Compound  Symmetry  System  observed  Functional  Remark  Cell volume per atom [Å^3/atom]
ScRhZn4  F-43m  -  -  r2SCAN meta-GGA  -  14
VPd3  Pm-3m, no. 221  -  VPd3 (I4/mmm): volume 14.34 Å³/atom (diffraction)  MEAM (force field)  not the ground state  14
Si3C2Ge  I-4m2, no. 119  -3% (100) biaxial strain  -  DFT (PBEsol)  -  13
Pb3CdSe2Te2  R3m, no. 160  -  -  PET-MAD-S 1.6 (machine-learned potential)  -  31
PdO2  Pa-3  -  -  r2SCAN meta-GGA  -  11
ScGe2SbSeS4  Cm, no. 8  -  -  r²SCAN+rVV10  -  23
Na2Cu2ZrO4  C2/m, no. 12  -  -  HSE06 hybrid DFT  -  13
MgHfCu4  F-43m, no. 216  -  -  HSE06 hybrid DFT  -  15
TaTiW2  Fm-3m  -  -  rMS-RPBEl  -  16
Rh3AsP  I212121, no. 24  +0.8% (100) biaxial strain  -  PET-OMat-S (machine-learned potential)  -  15
KVCl6  F-43m, no. 216  -  -  vdW-DF3-opt1  -  26
MgBeZn2S4  R3m, no. 160  -  -  r2SCAN meta-GGA  -  19
BaSrSeSO8  P3m1  -  -  DFT (PBEsol)  -  18
La3In2Al  P-3m1, no. 164  -  -  r2SCAN meta-GGA  -  30
IrZn2  P-62m, no. 189  -  -  r2SCAN meta-GGA  -  14
In4GaP4As  Imm2  -  -  r2SCAN meta-GGA  -  25
InB3As4  Cm, no. 8  -  -  MACE-MPA-0 (machine-learned potential)  -  17
MgY2SiO6  I4/m, no. 87  -  -  MACE-MPA-0 (machine-learned potential)  -  10
SrTl  Pm-3m  -  volume 32.58 Å³/atom (diffraction)  DFT-LDA  -  31
Sc5YO9  P31m  -  -  OFR2  -  11
MgCd3Te4  I-42m, no. 121  -  -  r2SCAN meta-GGA  -  35
Ru3RhSn8  P422, no. 89  -1% (100) biaxial strain  -  DFT (PBEsol)  -  19
LaCu2HgSi  I4mm  -  -  r2SCAN meta-GGA  -  19
Mg2SeTe  I-42d, no. 122  -  -  PET-OMat-S (machine-learned potential)  -  31
ScCoNiB2  I-4m2  -  -  HSE06 hybrid DFT  -  10
CaBiS2Br  C2/m, no. 12  -  -  r2SCAN meta-GGA  -  28
BaMgN12  F222  -  -  r2SCAN meta-GGA  -  14
LaYPd2  Fm-3m, no. 225  -  -  r2SCAN meta-GGA  -  23
Ta2CN  Amm2, no. 38  -  -  DFT (PBEsol)  -  12
MoIr4Al3  P4/mmm, no. 123  -  -  r2SCAN meta-GGA  -  14
GeC  P42/mnm, no. 136  -  -  rSCAN  -  12
CdAlSbSe  R3m, no. 160  -  -  MS2  -  29